indium tantalate in P-4m2; PBEsol; mass density 8.928 g cm⁻³; mean nearest-neighbor separation 2.026 Å; unit-cell edge length a 3.510 Å; lattice parameter c 5.432 Å; mean distance between the indium site and the 4 closest atoms 2.093 Å
BiGa3Se2Te4 in R3m; rev-vdW-DF2; E_form -0.23 eV/atom
manganese metagermanate ilmenite, +1% strain applied along the [0001] axis; PBEsol; mean atomic volume 10.5 Å³/atom [lab value: unstrained MnGeO3 (Pbca): volume = 12.20 Å³/atom (diffraction)]
ordered Ga₀.₅Al₀.₅ in R-3m; PBEsol; E_form 0.02 eV/atom
BrCl₂CsPb perovskite in P4/mmm, biaxial ε_∥ = -1.2%, (100) plane; PBEsol+D3(BJ); energy relative to the unstrained structure 2.481 meV/atom; average in-plane stress (tensile positive) -0.879 GPa
CdPb₃Te₄ in Pm-3m; PBEsol; unit-cell edge length a 6.340 Å; mass density 8.110 g cm⁻³; mean nearest-neighbor separation 3.170 Å; shortest Cd–neighbor distance in the first coordination shell 3.170 Å; distance from cadmium to the furthest atom in its first coordination sphere 3.170 Å
BiLa₂O₆Ti in R3; PBE+U; m_e* 4.71 m_e
TaVC2 in P-6m2, at 3 GPa; r2SCAN; DOS(E_F) 0.402 states/eV per atom; mean magnitude of the group velocity on the Fermi surface 4.451 10⁵ m/s
ordered AlP₀.₅As₀.₅ in R3m; SevenNet-l3i5 (machine-learned potential) (remark: without LO-TO splitting); highest phonon wavenumber at q = 0 (without LO–TO splitting) 423 cm^-1
pre-perovskite lead titanate, (001) biaxial strain, ε_∥ = +3%, ε_⊥ = 0; PBEsol; reciprocal of the direction-averaged inverse hole effective mass 1.082 m_e; energy relative to the unstrained structure 7.294 meV/atom; average in-plane stress (tensile positive) 2.854 GPa
AuYTe2 in P3m1; r2SCAN; reciprocal of the direction-averaged inverse hole effective mass 0.120 m_e
ordered NiSi₀.₇₅Ge₀.₂₅ in Pm, +1% strain applied along the [100] axis; PBE; energy relative to the unstrained structure 0.601 meV/atom; uniaxial stress (tension positive) 1.773 GPa